Computed values

| crystal | symmetry | case | functional | remark | result | experiment |
|---|---|---|---|---|---|---|
| sulvanite-type Cu3TaSe4 | P-43m | +2.4% uniaxial strain along [111] | PBEsol | - | static dielectric constant 7.7 | - |
| Pb₅C₃Ge₂ | No. 160 | pressure: 2.5 GPa | RPBE | - | volume 24.1 Å³ per atom | - |
| half-Heusler HfNiSi | - | - | PET-OMat-S+D3(BJ) (machine-learned potential) | without LO-TO splitting | highest zone-center phonon 318 cm⁻¹ | - |
| B2NSb | P3m1 | +2% biaxial strain in the (0001) plane, other dimensions held | SevenNet-0 (machine-learned potential) | doubtful: it relaxed to a cell whose proportions differ from the given one's by over 8% | energy relative to the unstrained cell 9.629 meV/atom; mean in-plane stress, positive in tension 6.293 GPa | - |
| Hg6S5Se | P-4m2 | - | PET-OMAD-S+D3(BJ) (machine-learned potential) | - | volume 25.1 Å³ per atom | - |
| YAlO₃ | No. 146 | - | PBE | - | electron effective mass 0.60 electron masses | - |
| Ru | No. 225 | - | AM05 | - | transverse speed of sound in a polycrystal 4.015 km/s; elastic Debye temperature 560.5 K | Ru (P63/mmc): transverse speed of sound 3.93 km/s (single crystal, 295 K), Debye temperature 600 K (0 K) |
| Nb₃W₃C₅ | No. 8 | - | PBE | - | formation energy -0.28 eV per atom | - |
| TiMg | P-6m2 | - | r²SCAN+rVV10 | doubtful: it includes the strain energy of another functional's geometry | formation energy 0.24 eV per atom | - |
| alpha-NiS | - | +2.4% (0001) biaxial strain | PBEsol | - | density of states within about 0.2 eV of the Fermi level 0.671 states/eV per atom; mean Fermi velocity 3.635 10⁵ m/s; energy relative to the unstrained cell 11.13 meV/atom; mean in-plane stress, positive in tension 5.846 GPa | - |
| Cs4AgF5 | C2/m | - | SevenNet-l3i5 (machine-learned potential) | - | lowest optical phonon at the zone centre (negative if imaginary) 33.94 cm⁻¹ | - |
| WMo₃S₄Se₄ | No. 156 | -1.2% (0001) biaxial strain | GFN1-xTB (tight binding) | doubtful: it relaxed to a cell whose proportions differ from the given one's by over 8% | volume 18.2 Å³ per atom | - |
| PtNiAl₂ | No. 4 | +1.6% equibiaxial strain in (010), other strain components zero | PBE | - | energy relative to the unstrained cell 8.156 meV/atom; mean in-plane stress, positive in tension 5.682 GPa | - |
| NiCuAl | No. 8 | +1.2% [001] uniaxial strain | PBE | - | calculated band gap 0.00 eV | - |
| Eu₂Fe₁₂Co₅ | No. 166 | - | PBE+U | - | formation energy 0.11 eV per atom | - |
| Fe₄CoO₅ | No. 139 | sheared by +4.5% between the [110] and [001] axes | PBEsol | doubtful: the cells may differ in a second way, such as a distortion that only some of them made, so their differences needn't come from the stated change | mean distance to the nearest neighbour 2.082 Å; shortest distance from O to its first shell of neighbours 2.042 Å; longest distance from O to its first shell of neighbours 2.254 Å | - |
| In₄Al₂P₅As | No. 25 | - | PBEsol | - | electron effective mass 0.10 electron masses | - |
| AlInGa2O6 | P-3m1 | - | RPBE | doubtful: it includes the strain energy of another functional's geometry | formation energy -1.70 eV per atom | - |
| NaPt₂S₃ | No. 166 | - | PBEsol | - | formation energy -0.64 eV per atom | - |
| ZrMoN₂ | No. 187 | +2% (101̄0) biaxial strain | r²SCAN | - | lattice constant c 5.813 Å; density 7.939 g/cm³; mean distance to the nearest neighbour 2.184 Å; shortest distance from Mo to its first shell of neighbours 2.134 Å; longest distance from Mo to its first shell of neighbours 2.165 Å; strain normal to the (10-10) plane -1.497 % | - |
| cubic perovskite PbSnO3 | Pm-3m | - | PBEsol | - | lowest optical phonon at the zone centre (negative if imaginary) -114.4 cm⁻¹ | - |
| Ni | - | - | LDA | - | density of states within about 0.2 eV of the Fermi level 1.715 states/eV per atom; mean Fermi velocity 2.785 10⁵ m/s; spin polarisation near the Fermi level -78.01 %; largest spin moment on one atom 0.594 μB | ordered moment 0.6 μB (for Ni, reduced to saturation at 0 K) |
| In2GaAlO6 | R3 | - | LDA | - | hole mass (harmonic mean over directions) 1.905 m_e | - |
| monoclinic HfO2 | P21/c | - | HSE06@PBE | - | calculated band gap 5.94 eV | band gap 5.8 eV (monoclinic) |